Crystal & Symmetry & Case & Functional & Remark & Atomic volume [Å3/atom] & experimental value \\
\hline
CsRbSnCl6 & F-43m & - & DFT (PBE) & - & 32.9 & - \\
orthorhombic B4N3P & Pmm2, #25 & - & PET-MAD-S 1.6 (machine-learned potential) & - & 7.2 & - \\
monoclinic ordered In0.6Al0.4As & Cm, #8 & -0.75% isotropic strain within the (001) plane & DFT (PBEsol) & - & 25.7 & - \\
tetragonal TiSiO4 & P-421m, #113 & - & LAK & - & 9.2 & - \\
cubic NbCo2 & Fd-3m, #227 & - & DFT (PBEsol) & - & 12.2 & volume = 12.95 Å³/atom (diffraction) \\
3R-MoS2 & - & - & GFN1-xTB (tight binding) & doubtful: it relaxed to a cell whose proportions differ from the given one's by over 8% & 17.8 & volume = 17.61 Å³/atom (diffraction) \\
hexagonal WSSe & P-6m2, #187 & - & PBE+D3(BJ) & - & 18.6 & - \\
monoclinic Pb3ZrTi2O9 & Pm, #6 & +1.2% isotropic strain within the (001) plane & MACE-MPA-0+D3(BJ) (machine-learned potential) & - & 13.8 & - \\
La2Ag2Ti3O10 & I4/mmm & at 7.5 GPa & PET-OMat-S (machine-learned potential) & - & 12.1 & La2Ag2Ti3O10 (I4/mmm) at ambient pressure: volume = 12.43 Å³/atom (diffraction) \\
cubic Pt & Fm-3m, #225 & - & r2SCAN meta-GGA & - & 15.3 & volume = 15.09 Å³/atom (diffraction) \\
tetragonal GeSc2Te4 & I-4m2, #119 & - & DFT-LDA & - & 27.4 & - \\
tetragonal Ca2LaCP & P4mm, #99 & -0.75% isotropic strain within the (001) plane & PET-OMAD-S (machine-learned potential) & - & 24.4 & - \\
tetragonal NbP & I41md, #109 & - & DFT (PBE) & - & 16.0 & - \\
tetragonal ZrW4N5 & I4/m, #87 & - & MACE-MPA-0 (machine-learned potential) & - & 11.0 & - \\
orthorhombic ordered Zr0.25Ti0.75O2 & C222, #21 & [001] axis strained uniaxially by -1.6% & DFT (PBE) & - & 12.4 & - \\
delta-HfN & - & -1.6% isotropic strain within the (001) plane & revPBE & - & 11.6 & unstrained HfN (Fm-3m): volume = 11.53 Å³/atom (diffraction) \\